Simulation summary

C54-titanium disilicide, Cd dopant on a Si site ($\mathrm{Cd_{Si}}$), x_Cd = 3.12%; r2SCAN; cell parameter a: 4.806 Å; cell length b: 8.271 Å; lattice parameter c: 8.568 Å; ⟨d⟩ from the doped site to its 10 NNs: 2.748 Å; ΔV$_{atom}$/V$_{atom}$: 1.608 %
Ti$_{4}$W (space group P2$_{1}$/m, monoclinic); r2SCAN; cell parameter a: 5.212 Å; cell length b: 4.603 Å; lattice parameter c: 7.148 Å; density: 7.411 g/cc; mean nearest-neighbor separation: 2.625 Å; angle β between the conventional lattice vectors a and c: 101.3 degrees
BaMgBi2 (space group P4/nmm); PBEsol; cell parameter a: 4.658 Å; lattice parameter c: 12.24 Å; density: 7.250 g/cc; mean nearest-neighbor separation: 3.211 Å; minimum distance between any two atoms: 2.967 Å
monoclinic tungstic oxide (space group P2$_{1}$/c, monoclinic); PBEsol; cell parameter a: 7.622 Å; cell length b: 7.509 Å; lattice parameter c: 10.78 Å; angle β between the conventional lattice vectors a and c: 134.8 degrees; vs expt.: a = 7.297, b = 7.528, c = 7.68 Å (monoclinic, powder, P21/n setting, XRD Rietveld refinement, on the paper's own axes)
Al$_{21}$SiP$_{11}$As$_{9}$ (space group P3, trigonal); r2SCAN; cell parameter a: 10.44 Å; lattice parameter c: 9.631 Å
Pd$_{4}$Cu$_{5}$ (space group Immm, orthorhombic); r2SCAN; cell parameter a: 2.733 Å; cell length b: 8.101 Å; lattice parameter c: 10.65 Å; density: 10.47 g/cc; mean nearest-neighbor separation: 2.540 Å; minimum distance between any two atoms: 2.441 Å
Sr$_{2}$TiOsO$_{6}$ (space group Fm$\bar{3}$m, cubic); r2SCAN; cell parameter a: 7.843 Å
CaAg$_{2}$SnS$_{4}$ (space group I$\bar{4}$2m, tetragonal); HSE06; cell parameter a: 6.127 Å; lattice parameter c: 11.07 Å; density: 4.019 g/cc; mean nearest-neighbor separation: 2.488 Å; minimum distance between any two atoms: 2.401 Å